Task: estimate the B3LYP result for ordered Cd0.2Zn0.8Te [I-4m2] (+1.5% isotropic strain within the (001) plane).
Answer: calculated band gap 1.8 eV

Q: What does r²SCAN give for Ge3Si [C2/m] (+3% uniaxial strain along [001]) (remark: without LO-TO splitting)?
A: The highest zone-center phonon is 460 cm⁻¹.

Task: estimate the GGA-PBE result for layered perovskite LiLaTiO4 (-1.5% isotropic strain within the (001) plane).
Answer: calculated band gap 2.3 eV

Task: estimate the PET-OMAD-S (machine-learned potential) result for TaNbCN [P3m1] (uniaxial [1-100] strain of +0.5%).
Answer: volume 11 Å³ per atom

Q: What does Tersoff (force field) give for SiO2 [Pccn] (+1.6% isotropic strain within the (100) plane)?
A: The volume is 15 Å³ per atom.
When unstrained SiO2 (P3221) is measured, the volume is 13.03 Å³/atom (diffraction).

Task: estimate the HSE06 result for In5Cl9 [R-3c] (+2.4% biaxial strain in the (0001) plane).
Answer: calculated band gap 3.7 eV

Task: estimate the r²SCAN result for CoMo3 [R-3m] (remark: not the ground state; doubtful: it includes the strain energy of another functional's geometry).
Answer: formation energy 0.2 eV per atom

Task: estimate the SevenNet-0 (machine-learned potential) result for NaZnHI2 [Pmmm] (remark: without LO-TO splitting).
Answer: highest zone-center phonon 1315 cm⁻¹